Computed values

| compound | space group | system | method | lattice thermal conductivity along c at 300 K by the Boltzmann equation in r2SCAN [W/(m K)] | measured |
|---|---|---|---|---|---|
| trigonal ZnBe5O6 | P31m | temperature: 300 | r2SCAN | 47.24 | - |
| orthorhombic La3AlTe6 | Cmc21 | temperature: 300 | r2SCAN | 1.48 | - |
| tetragonal Li2Zn3Ge3P4S4 | P-4 | temperature: 300 | r2SCAN | 5.54 | - |
| orthorhombic Ca2PbZr3O9 | Pnma | temperature: 300 | r2SCAN | 1.96 | - |
| MgAl2SiP4 | Pmn21 | temperature: 300, grain: 20 | r²SCAN+rVV10 | 34.75 | - |
| antimonselite (antimony selenide) | - | temperature: 300 | r²SCAN+rVV10 | 0.72 | thermal conductivity = 1 W/(m K) (300 K) |
| monoclinic MgTe9 | C2 | temperature: 300 | r²SCAN+rVV10 | 0.65 | - |
| trigonal Mg2Al2Ta2O9 | P-3c1 | temperature: 300 | r2SCAN | 8.20 | - |